How well do first-principles methods describe Sc5Si3 (P63/mcm)?

Lattice constant c: calculated: revPBE 5.873 Å; PBE0 5.815 Å; optB88-vdW 5.816 Å; r2SCAN 5.835 Å; rVV10 5.827 Å; PBE 5.827 Å; RPBE 5.889 Å; PBEsol 5.751 Å; LDA 5.689 Å; SCAN 5.818 Å; vdW-DF3-opt2 5.776 Å; HSEsol 5.772 Å; HSE06 5.826 Å; r2SCAN+D4 5.808 Å | experiment: 5.812 Å (Mn5Si3 type, 298 K)
Formation energy: calculated: r2SCAN+D4 -0.826 eV/atom; PBE -0.771 eV/atom; r2SCAN -0.81 eV/atom; MS2 -0.757 eV/atom; r2SCAN0 -0.832 eV/atom; PBEsol -0.82 eV/atom; the RPA on formation and cohesion (on PBEsol's orbitals) -0.79 eV/atom; optB88-vdW -0.775 eV/atom; HSEsol -0.865 eV/atom; BLYP -0.685 eV/atom; HSE06 -0.827 eV/atom; LDA -0.827 eV/atom; PBE0 -0.827 eV/atom; r2SCAN+rVV10 -0.827 eV/atom | experiment: -719.1 kJ/mol, or -0.9316 eV/atom (formation enthalpy, solute-solvent drop calorimetry at 1473 K)
Lattice constant a: calculated: revPBE 7.94 Å; PBE0 7.865 Å; PBEsol 7.826 Å; PBE+D3 7.807 Å; revTPSS 7.859 Å; rev-vdW-DF2 7.857 Å; PBE 7.896 Å; r2SCAN 7.889 Å; LAK 7.917 Å; HSE06 7.862 Å; LDA 7.754 Å; vdW-DF3-opt2 7.85 Å; SCAN 7.873 Å; AM05 7.828 Å | experiment: 7.861 Å (Mn5Si3 type)
Resistivity at 300 K: calculated: r2SCAN 93 μΩ cm; phonons alone in r2SCAN, at 300 K 94.84 μΩ cm | experiment: 143 μΩ cm (293 K)
Density: calculated: r2SCAN 3.27 g/cm³; PBEsol 3.36 g/cm³; PBE 3.26 g/cm³; revTPSS 3.32 g/cm³; r2SCAN+rVV10 3.29 g/cm³ | experiment: 3.3 g/cm³ (Mn5Si3 type); 3.299 g/cm³ (X-ray)
Band gap: calculated: optB88-vdW 0.00 eV; r2SCAN 0.00 eV; LDA (VWN) 0.00 eV; revTPSS 0.00 eV; PBEsol 0.00 eV; r2SCAN+rVV10 0.00 eV; PBE 0.00 eV | experiment: 0 eV (metallic, no gap)